Calculated properties

- Mg₄STe₃ (space group No. 160): GGA-PBEsol hole effective mass m_h* harmonically averaged over directions 0.456 m_0
- Cs₂H₂S (space group No. 139): r²SCAN (remark: doubtful) hole effective mass m_h* harmonically averaged over directions 2.315 m_0
- Ag (space group Fm-3m), -1.5% biaxial strain in the (111) plane: r²SCAN phonon-limited basal-plane resistivity at 300 K 1.613 micro-ohm cm, c-axis resistivity due to electron-phonon scattering at 300 K 1.712 micro-ohm cm, electron-phonon coupling constant λ 0.132, mean free path of electrons at 300 K 52.96 nm [measured: unstrained Ag (Fm-3m): resistivity = 1.59 μΩ cm (bulk), electron–phonon coupling constant = 0.1 (point-contact (transport-like) lambda, free-electron model, point-contact spectroscopy); unstrained Ag (cubic, Fm-3m): resistivity = 1.59 μΩ cm (293 K)]
- sodium magnesium aluminum sulfide NaMg₂AlS₄ (space group No. 121): LMBJ electron effective mass 0.36 m_0
- intermetallic Mn₃Al₂Sn (space group No. 164): GGA-PBEsol average volume per atom 13.3 Å³/atom
- bismuth tin arsenide Bi₂Sn₃As₆ (space group No. 160): HSE calculated electronic band gap 0.00 eV
- Ge₇Si₃ (space group No. 44): HSE average volume per atom 22.0 Å³/atom
- intermetallic TaMo₃ (space group No. 63): GGA-PBEsol electron-phonon coupling constant λ 0.249, mean free path of electrons at 300 K 18.62 nm
- KCaI₂Br (space group No. 1), +2% (001) biaxial strain: evGW0@r2SCAN calculated smallest valence-to-conduction band gap at the same k-point 6.490 eV
- intermetallic Ti₄TaIr₃ (space group No. 139): GGA-PBEsol average volume per atom 14.9 Å³/atom
- lithium hafnium fluoride Li₂HfF₆ (space group No. 162): r²SCAN length of lattice vector a 4.915 Å, lattice parameter c 4.598 Å, density 5.288 g/cm³, average nearest-neighbor distance 1.996 Å [measured: a = 4.975, c = 4.645 Å (diffraction structure determination)]
- K2GeCl6 (space group I4/m), +1.5% shear strain between [100] and [001]: PET-MAD-S 1.6 (machine-learned potential) strain energy 0.154 meV atom⁻¹, shear stress τ 0.170 GPa
- Ba2Zn2Sb2O (space group P63/mmc): GGA-PBEsol electron effective mass 0.25 m_0
- YTi2Ru3 (space group P4/mmm): PET-OMat-S (machine-learned potential) average volume per atom 16.2 Å³/atom
- intermetallic CaCu₂Zn₃ (space group No. 191): r²SCAN (ρλ)_c 7.783 10⁻¹⁶ Ω m²
- TlGaSSe (space group R3m): MACE-MPA-0+D3(BJ) (machine-learned potential) isotropic shear modulus μ (Hill approximation) 17.97 GPa, E_VRH 45.75 GPa, single-crystal elastic constant C11 69.85 GPa, single-crystal elastic constant C12 24.76 GPa, single-crystal elastic constant C13 14.97 GPa, single-crystal elastic constant C33 56.85 GPa
- cobalt palladium copper nitride CoPdCu₂N (space group No. 123), -1.5% (001) biaxial strain: r2SCAN+SOC highest spin moment of any atom 1.670 Bohr magnetons, maximum magnitude of the site-projected orbital moment 0.109 Bohr magnetons
- MoSi₃C₄ (space group No. 156): optB88-vdW density of states N(E) averaged over approximately E_F ± 0.2 eV 0.172 states/eV per atom
- potassium zinc arsenide KZnAs (space group No. 129): GGA-PBEsol formation energy from the elements -0.43 eV per atom
- HfZrNbTe6 (space group P3m1), +0.8% biaxial strain in the (0001) plane: HSE03 density of states N(E) averaged over approximately E_F ± 0.2 eV 0.381 states/eV per atom
- yttrium gallium oxide Y₄Ga₂O (space group No. 139): HSE (remark: doubtful: the average over energy may be far from the value at the Fermi level itself, and can even change the other way) density of states N(E) averaged over approximately E_F ± 0.2 eV 0.191 states/eV per atom
- strontium scandium oxide SrSc₂O₄ (space group No. 227): PET-MAD-S 1.6 (machine-learned potential) isotropic average of the lattice thermal conductivity tensor at 300 K 7.497 W/(m·K), direction-averaged lattice contribution to the thermal conductivity at 300 K with every element isotopically pure 7.511 W/(m·K)
- tantalum niobium molybdenum phosphide TaNbMoP₃ (space group No. 146): GGA-PBEsol formation energy from the elements -0.95 eV per atom
- intermetallic Pt₃Cd (space group No. 65): r2SCAN+SOC average volume per atom 16.0 Å³/atom
- indium aluminum antimonide InAl₃Sb₄ (space group No. 121), -2% (100) biaxial strain: PET-OMAD-S (machine-learned potential) average volume per atom 29.7 Å³/atom
- Al₃P₂Sb (space group No. 8), keeping the Ga₃P₂Sb lattice: GGA-PBEsol lowest ω_opt(Γ) (< 0 if imaginary) 49.12 cm-1
- Ga₇N₂P₂As₃ (space group No. 160): HSE calculated electronic band gap 0.00 eV
- sodium lutetium ruthenium hydride NaLuRuH₆ (space group No. 216), strained +4.5% in shear between [110] and [001]: HISS+SOC calculated electronic band gap 4.67 eV
- In5AlN6 (space group P3m1): GGA-PBEsol average volume per atom 14.6 Å³/atom
- Ga₄As₃Sb (space group No. 115): GGA-PBEsol (remark: without LO-TO splitting) ω_max(Γ) 259 cm-1
- CdBi₄Sb₄Se (space group No. 160): r²SCAN formation energy from the elements -0.04 eV per atom
- intermetallic TaNbPt₂ (space group No. 12): mBEEF (remark: doubtful: it includes the strain energy of another functional's geometry) ΔH_mix relative to NbPt (Pmma) and TaPt (Pmma) -4.677 meV atom⁻¹